[PBE] ordered Mo0.5W0.5Co3 [No. 187]: E_form = -0.08 eV atom⁻¹
[rSCAN] MAX-phase Nb2CGe: volume = 14.5 Å^3/atom
[PBE] WMo3S6Se2 [No. 8], at p = 4 GPa (remark: doubtful): electron band mass = 0.53 mₑ
[PBEsol] LaCuOSe [No. 129], uniaxially strained by +2% along [100], zero transverse strain: lowest zone-center optical phonon frequency (negative if imaginary) = 42.40 1/cm, average electronic part of the relative permittivity = 8.272, directionally averaged long-wavelength refractive index = 2.876
[PET-OMAD-S (machine-learned potential)] Ta3W2C5 [No. 139], (001) in-plane biaxial strain of -0.8%: volume = 10.6 Å^3/atom
[PBE] RuRhAl [No. 107]: volumetric mass density = 9.266 g/cm3, average nearest-neighbor distance ⟨d_NN⟩ = 2.569 Å, a-axis length = 2.886 Å, average nearest-neighbor distance at the 14-coordinate Rh site = 2.810 Å
[SevenNet-l3i5 (machine-learned potential)] W2Re [No. 69], (001) in-plane biaxial strain of +1%: volume = 16.0 Å^3/atom
[PBE] ScGaAlN3 [No. 107], at the lattice parameters of ScInAlN3 (remark: doubtful): electron band mass = 0.32 mₑ
[PBEsol] TaSi5Ge6 [No. 5]: E_form = 0.29 eV atom⁻¹
[PBEsol] CaTiFe4 [F-43m], on the lattice of CaZrFe4 (remark: doubtful): average nearest-neighbor distance ⟨d_NN⟩ = 2.612 Å, average nearest-neighbor distance at the 16-coordinate Ti site = 2.935 Å
[r²SCAN+rVV10] BiNbS2Se2 [No. 156]: DOS near E_F (about ±0.2 eV) = 0.772 states/eV per atom
[PBE+D3] ordered Ga0.75Al0.25N [No. 6], (001) in-plane biaxial strain of -2%: calculated energy band gap = 2.48 eV [expt.: Ga0.75Al0.25N (alloy, P63mc): band gap = 3.95 eV (film, 106 nm, 300 K, spectroscopic ellipsometry)]
[PBEsol] TiSi [No. 65], ε_[001] = -3.6%, uniaxial: distance from silicon to the furthest atom in its first coordination sphere = 2.784 Å, ⟨ε_⊥⟩ = 1.500 %
[optB88-vdW] Pt3Zn3Sb2 [Pmm2], at 8 GPa: volume = 17.2 Å^3/atom
[PET-MAD-S 1.6 (machine-learned potential)] LuGaO3 [No. 194], (11-20) in-plane biaxial strain of -0.8%: ΔE vs. the undeformed cell = 1.357 meV per atom, average in-plane stress (tensile positive) = -2.271 GPa
[LDA] MgHfO3 [I4/mcm]: electron band mass = 0.33 mₑ
[r²SCAN] InGa2Bi3 [No. 156], (0001) in-plane biaxial strain of +1.6%: DOS near E_F (about ±0.2 eV) = 0.078 states/eV per atom
[PBE] V2GaN [P63/mmc], -2% uniaxial strain along [0001]: a-axis length = 2.946 Å, unit-cell parameter c = 12.51 Å, volumetric mass density = 6.555 g/cm3, average nearest-neighbor distance ⟨d_NN⟩ = 2.171 Å, shortest N nearest-neighbour distance = 1.999 Å, distance from nitrogen to the furthest atom in its first coordination sphere = 1.999 Å [expt.: unstrained V2GaN (Cr2AlC type, P63/mmc): c = 12.93 Å]
[PET-OMat-S (machine-learned potential)] CoCu [P63/mmc]: compression modulus = 170 GPa
[PBE+D3(BJ)] GeF2 [No. 62], (001) in-plane biaxial strain of +1.5%: ΔE vs. the undeformed cell = 0.575 meV per atom, average in-plane stress (tensile positive) = 0.535 GPa
[MACE-MPA-0+D3(BJ) (machine-learned potential)] TiSn3S3Se5 [P3m1], +1% biaxial strain in the (0001) plane: ΔE vs. the undeformed cell = 1.992 meV per atom, average in-plane stress (tensile positive) = 1.332 GPa
[r²SCAN] Ta2VCN2 [No. 6]: a-axis length = 5.089 Å, b-axis lattice constant = 2.846 Å, unit-cell parameter c = 5.169 Å, volumetric mass density = 11.53 g/cm3, average nearest-neighbor distance ⟨d_NN⟩ = 2.059 Å, conventional-cell β = 119.4 degrees
[PBE] SnGeSi2O8 [No. 1], ε_[001] = +0.8%, uniaxial: a-axis length = 5.348 Å, b-axis lattice constant = 5.565 Å, unit-cell parameter c = 7.385 Å, volumetric mass density = 2.930 g/cm3, average nearest-neighbor distance ⟨d_NN⟩ = 1.680 Å, shortest Sn nearest-neighbour distance = 1.935 Å
[SevenNet-l3i5 (machine-learned potential)] ZnHfO3 [R3c]: isotropic shear modulus μ (Hill approximation) = 72.47 GPa, E_Hill = 186.6 GPa, c11 = 267.5 GPa, c12 = 111.5 GPa, c13 = 92.76 GPa, c33 = 205.1 GPa